First-principles data

Formula; Symmetry; Case; Functional; Volume [Å³/atom]; experimental value
tetragonal RuNiAl2; P4mm; +0.5% uniaxial strain along [001]; SevenNet-l3i5 (machine-learned potential); 13.0; -
monoclinic Hf2SiC3; Cm; -; PET-OMat-S (machine-learned potential); 12.2; -
orthorhombic BiScO3; Pmm2; -; SevenNet-0+D3(BJ) (machine-learned potential); 14.5; BiScO3 (C2): volume = 13.73 Å³/atom (diffraction)
monoclinic Cd2Hg2STe3; Pm; +1.2% biaxial strain in the (100) plane; DFT (PBEsol); 32.2; -